First-principles data

## Ba₂PbBr₃I₃ (P3, trigonal)
r2SCAN results
volume: 36.1 Å³ per atom

## Al₄SiS₄ (Cc, monoclinic)
HSE06 results
calculated electronic band gap: 0.00 eV

## YFe2Ge2 (I4/mmm)
PBEsol+DMFT results
largest persistent d-electron local moment in the paramagnet: 0.618 μ_B
maximum instantaneous local moment of a d shell: 1.834 μ_B
m*/m_band: 1.683

## Ta₂AgCo₃Ni₂ (Cmmm, orthorhombic)
PBEsol results
calculated electronic band gap: 0.00 eV

## Ir₆GaAl₅ (Cmmm, orthorhombic), cell parameters taken from Co₆GaAl₅
PBEsol results
mean density of states in a window of roughly ±0.4 eV centred on E_F: 0.236 states/eV per atom

## RhSn₂ (Fm-3m, cubic)
PBEsol results
mean density of states in a window of roughly ±0.2 eV centred on E_F: 0.387 states/eV per atom
Fermi velocity averaged over the Fermi surface: 8.405 10⁵ m/s
ΔE relative to Fddd: -38.06 meV atom⁻¹

## Cu₆CoNi (P-6m2, hexagonal)
r2SCAN results
remark: doubtful: it includes the strain energy of another functional's geometry
formation energy per atom: 0.06 eV atom⁻¹

## In5P2Sb3 (Imm2)
PET-OMAD-S (machine-learned potential) results
volume: 30.5 Å³ per atom

## LiHg₂AlSe₄ (I-4, tetragonal)
r2SCAN+D3(BJ) results
calculated electronic band gap: 1.45 eV

## ErCuGe (P6₃/mmc, hexagonal)
PBEsol results
mean density of states in a window of roughly ±0.2 eV centred on E_F: 2.506 states/eV per atom
spin polarization near E_F: -88.19 %
max. atomic spin moment m_s: 2.562 μ_B

## RhNi₄ (I4/mmm, tetragonal), biaxial ε_∥ = -2%, (001) plane
r2SCAN results
volume: 11.1 Å³ per atom

## C3H3BrN2O3 (P21/m)
LDA results
calculated E_g^dir: 3.199 eV

## Co2AuSn4 (R-3m)
r2SCAN results
formation energy per atom: -0.01 eV atom⁻¹

## RbGeCl₃ (Cmcm, orthorhombic)
M05 results
calculated electronic band gap: 4.38 eV
experimental value: RbGeCl3 (P21/m): optical gap 3.9 eV (powder, UV-visible absorption edge)

## MgGeTeO₆ (P312, trigonal)
r2SCAN-L results
remark: doubtful
direction-averaged hole mass m_h (harmonic mean): 3.117 m₀

## Cs₂Ba₂AsSb (P4mm, tetragonal)
HSE06 results
remark: doubtful
direction-averaged hole mass m_h (harmonic mean): 0.910 m₀

## In4Al3P2As5 (R3m)
r2SCAN results
CBM effective mass: 0.08 m₀

## Ni4Zn5 (I4/mmm)
r2SCAN results
mean density of states in a window of roughly ±0.2 eV centred on E_F: 0.459 states/eV per atom

## YScTl₂Se₄ (P2/m, monoclinic)
PET-OMAD-S (machine-learned potential) results
G_Hill: 24.57 GPa
isotropic Young's modulus in the Voigt–Reuss–Hill (VRH) scheme: 62.44 GPa
ν (Hill average): 0.271
longitudinal sound velocity v_l (polycrystalline): 3.401 km s⁻¹
polycrystalline shear wave velocity: 1.907 km s⁻¹
Θ_D (elastic): 212.3 K

## HfTaWN₃ (P3m1, trigonal)
MS2 results
mean density of states in a window of roughly ±0.2 eV centred on E_F: 0.383 states/eV per atom

## Sn₂Hg₂SeTe₃ (R-3m, rhombohedral)
PET-MAD-S 1.6 (machine-learned potential) results
G_Hill: 6.37 GPa
isotropic Young's modulus in the Voigt–Reuss–Hill (VRH) scheme: 18.25 GPa
elastic stiffness coefficient c11: 61.26 GPa
elastic stiffness coefficient c12: 39.48 GPa
elastic stiffness coefficient c13: 34.18 GPa
elastic stiffness coefficient c33: 66.23 GPa

## AgPd₂Zn (Fm-3m, cubic), input cell with Fm-3m symmetry
r2SCAN+SOC results
volume: 15.0 Å³ per atom

## PtCuSn6 (R-3)
r2SCAN results
volume: 24.0 Å³ per atom

## La₂Pt₃Ag₃ (Amm2, orthorhombic), biaxial ε_∥ = +2.4%, (001) plane
r2SCAN results
cell length a: 4.703 Å
unit-cell edge length b: 5.986 Å
cell length c: 12.30 Å
ρ: 11.38 g/cm^3
mean nearest-neighbor separation: 2.879 Å
min. Ag–1NN distance: 2.815 Å